Calculated properties

* monoclinic Ag2Br6PbSn (Cm, monoclinic), ε_biax = -1% in the (001) plane: DFT-LDA energy relative to the unstrained structure 0.569 meV per atom, direction-averaged in-plane stress σip (positive for tension) -0.274 GPa
* monoclinic Br2ISc (C2/m, monoclinic), external pressure of 2 GPa: PET-OMat-S+D3(BJ) (machine-learned potential) (remark: without LO-TO splitting) highest-frequency Γ mode without LO–TO splitting 275 1/cm
* RuRh4Al5 (P4/mmm): MACE-MPA-0 (machine-learned potential) (remark: without LO-TO splitting) highest-frequency Γ mode without LO–TO splitting 362 1/cm
* orthorhombic AlAu2BaGe (F222, orthorhombic): r²SCAN atomic volume 23.1 Å³ per atom
* tetragonal CoRuScZr (P4mm, tetragonal), +2.4% equibiaxial strain in (100), other strain components zero: WC mean density of states in a window of roughly ±0.2 eV centred on EF 0.451 states/eV per atom, mean carrier speed at the Fermi energy 3.243 10⁵ m/s
* HfPd6Cd (P4/mmm): GGA-PBEsol c33 226.2 GPa, c44 91.47 GPa, Poisson's ratio (Voigt–Reuss–Hill average) 0.340, polycrystalline P-wave velocity 4.617 km s⁻¹, polycrystalline transverse sound velocity 2.273 km s⁻¹, ΘD (elastic) 304.7 K
* K3VO4 (I-42m), -2% biaxial strain in the (001) plane: r²SCAN atomic volume 19.9 Å³ per atom; vs expt.: unstrained K3VO4 (I-42m): volume = 17.82 Å³/atom (diffraction)
* orthorhombic Al2In2NP3 (Amm2, orthorhombic), ε_biax = -1.5% in the (001) plane: r²SCAN (remark: without LO-TO splitting) highest-frequency Γ mode without LO–TO splitting 594 1/cm
* trigonal Al2InP2Sb (P3m1, trigonal): OFR2 E_form -0.33 eV atom⁻¹
* monoclinic ClHfS2Tl (P21/m, monoclinic), +1.5% axial strain in the [010] direction: evGW@r2SCAN calculated minimum direct band gap 3.058 eV
* orthorhombic AsBrClCuLi4 (Imm2, orthorhombic): evGW@r2SCAN calculated bandgap 2.67 eV
* rhombohedral Mo3Sn2V3 (R32, rhombohedral): GGA-PBEsol electron-phonon resistivity at 300 K 52.8 μΩ·cm
* tetragonal K2MgS4Sn (I-42m, tetragonal): DFT-LDA atomic volume 23.1 Å³ per atom
* rhombohedral Ba2LaO6Ru (R-3, rhombohedral), ε_biax = +0.75% in the (0001) plane: HLE17 (remark: not the ground state) net magnetic moment μ 0.30 μB/atom
* orthorhombic Pd2V (Cmcm, orthorhombic): r²SCAN atomic volume 14.3 Å³ per atom; vs expt.: Pd2V (Immm): volume = 14.18 Å³/atom (diffraction)
* monoclinic AsPSe4Y6 (C2/m, monoclinic): DFT-LDA calculated bandgap 0.00 eV
* K2NiF4-type Ca2SiO4 (I4/mmm): PBEsol+D3 E_form -3.31 eV atom⁻¹; vs expt.: Ca2SiO4 (beta, P21/c): formation enthalpy = -2307.5 kJ/mol
* kesterite Ag2CdS4Sn: GGA-PBEsol lowest optical phonon frequency at Γ (imaginary shown as negative) 30.97 1/cm
* rhombohedral As2BaCu (R-3m, rhombohedral), at the lattice parameters of BaRhAs2: N12 mean density of states in a window of roughly ±0.2 eV centred on EF 0.546 states/eV per atom, mean carrier speed at the Fermi energy 5.274 10⁵ m/s
* SrRh2B2N (I4/mmm), at 10 GPa: DFT-LDA atomic volume 11.6 Å³ per atom
* orthorhombic Ag2CdS4Si (Pmn21, orthorhombic), under +1.2% shear between [010] and [100]: HSE lowest optical phonon frequency at Γ (imaginary shown as negative) 35.08 1/cm
* hexagonal BaO18Sr5Zr6 (P-6m2, hexagonal): MACE-MPA-0 (machine-learned potential) atomic volume 15.5 Å³ per atom
* Zr6Ti4MgAg (I4/mmm): GGA-PBEsol (remark: without LO-TO splitting) highest-frequency Γ mode without LO–TO splitting 268 1/cm
* tetragonal Cu4SbSn (P4/mmm, tetragonal): GGA-PBEsol atomic volume 15.6 Å³ per atom